Calculated properties

Compound, Space group, Case, Theory, Volume [Å³ per atom], measured
In4N3As, P3m1, -3.6% uniaxial strain along [0001], DFT (PBEsol), 17.8, -
Li3Ti3Ir3SnSi2, Imm2, -, DFT (PBEsol), 13.7, -
CsNO3, Pmmn, -, DFT (PBEsol), 17.3, CsNO3 (P31): volume 18.00 Å³/atom (diffraction)
Ir5Ni, P4/mmm, +2% biaxial strain in the (110) plane, SevenNet-0 (machine-learned potential), 14.0, -